DFT results

r2SCAN+D3(BJ) predicts that a two-dimensional crystal of AgP2BiSe6 (#148) (N = 2 layers) has a theoretical Eg (direct) of 1.911 eV. As measured, AgP2BiSe6 (R-3) has a smallest direct gap of 1.67 eV (at 20 K, by thermoreflectance, on a thin flake). DFT-r2SCAN gives Ti2CrIr (#123) (remark: doubtful: a missing or small moment may come from starting with too little spin, or none) a DOS near EF (about ±0.4 eV) of 0.827 states/eV per atom. DFT-PBEsol gives Si replacing Al (Si_Al) in Zr5Cu2Al (#12) (substituted fraction x = 1/4) (remark: doubtful: it relaxed to a cell whose proportions differ from the given one's by over 8%) a DOS near EF (about ±0.4 eV) of 0.844 states/eV per atom. r2SCAN+rVV10 gives CoTeBr (#12) a theoretical bandgap of 0.6 eV. DFT-HSE06 gives MgZnHg2SeTe3 (#25) (remark: doubtful: it includes the strain energy of another functional's geometry) an E_f of -0.6 eV per atom. DFT-r2SCAN gives MnPd10 (001) (#12) (11.8 Å thick layer) a DOS near EF (about ±0.2 eV) of 1.096 states/eV per atom, a spin polarization near the Fermi level of -39.43 % and a largest local spin magnetic moment μ_spin of 4.223 μB. DFT-HSE06 gives Zn substituting for Ga (site 1 of 3) in Ga3AlN3P (Pm) (1 in 12) (remark: doubtful: it includes the strain energy of another functional's geometry) an energy of substitution of 0.9 eV. DFT-HSE06 gives SrLaAgSe3 (100) (#11) (15.3 Å thick layer) a conduction band minimum below the vacuum level of 3.6 eV. DFT-PBEsol gives Pb replacing Al (Pb_Al) in Ba3AlO5 (#140) (substituted fraction x = 1/8) a DOS near EF (about ±0.4 eV) of 0.774 states/eV per atom. DFT-PBEsol predicts that Sb substituting for Sn in ZrSnSe4 (I-4) (1 in 5) has an energy of substitution of 1.1 eV. DFT-HSE06 predicts that Pb replacing Ge (Pb_Ge) in Cu2CdGeSe2Te2 (#5) (substituted fraction x = 1/4) (remark: doubtful) has a theoretical largest energy gap near the Fermi level of 0.447 eV. PBEsol+SOC gives GdGa2 (P6/mmm) a DOS near EF (about ±0.2 eV) of 0.503 states/eV per atom, a largest local spin magnetic moment μ_spin of 6.799 μB and a maximum absolute m_orb over all atomic sites of 0.045 μB.